formula, space group, system, functional, remark, result, lab value
NbAl3, I4/mmm, "(110) surface, outer planes as cut: AlNb/Al2/AlNb/Al2 at depths of 0.0/1.4/2.7/4.1 Å, axes: 3.8 × 3.8 × 8.6 Å", optB88-vdW//rev-vdW-DF2, not checked against measurements, work function 4.4 eV, -
cobalt disilicide (CoSi2), -, "(553) facet, unreconstructed fluorite lattice, miscut from (111), terraces capped by a whole Si-Co-Si triple layer, energetically preferred edge in PBEsol with chemical potentials halfway between their limits, 6-coordinate Co as the most undercoordinated atom, bulk stoichiometry preserved", LDA on rescaled PBEsol geometries, not checked against measurements, work function 5.2 eV, -
Pb-doped Mo(110) with 0.25 ML Pb substituted in the surface layer, -, -, RPBE, the added element's arrangement is assumed, work function 4.0 eV, -
orthorhombic iridium monosilicide (IrSi), Pnma, "(101) facet, outer planes as cut: Si/Si/Si/Ir2 at depths of 0.0/1.0/1.5/1.7 Å, axes: 5.6 × 3.3 × 6.3 Å", r2SCAN+rVV10//rev-vdW-DF2, not checked against measurements, work function 5.1 eV, IrSi (Pnma): work function 5.08 eV (photoemission in UHV)
(102)-oriented orthorhombic Rh2Si surface, Pnma, "outer planes as cut: Rh/Rh/Rh/Rh at depths of 0.0/0.4/0.6/0.7 Å, axes: 5.5 × 3.9 × 7.4 Å", optB88-vdW//rev-vdW-DF2, not checked against measurements, work function 4.9 eV, -
tetragonal titanium trialuminide (Al3Ti), I4/mmm, "(103) facet, outer planes as cut: Al/Al/Al/Ti at depths of 0.0/0.6/1.1/1.7 Å, axes: 3.8 × 3.8 × 8.6 Å", rev-vdW-DF2, not checked against measurements, work function 4.0 eV, -
orthorhombic scandium monosilicide (ScSi), Cmcm, "(111) facet, outer planes as cut: Si/Sc/Sc/Si at depths of 0.0/0.1/0.7/0.9 Å, axes: 4.0 × 9.9 × 3.7 Å", RPBE//rev-vdW-DF2, not checked against measurements, work function 4.0 eV, -
cubic tantalum carbide (TaC), Fm-3m, "(111) facet, relaxed 1×1 slab, thickness 15.5 Å, interlayer spacing at the cut 1.29 Å, one side C-terminated and the other Ta-terminated", DFT-r2SCAN, -, work function (on the side cut with C outermost) 7.3 eV; work function (on the side cut with Ta outermost) 4.8 eV, -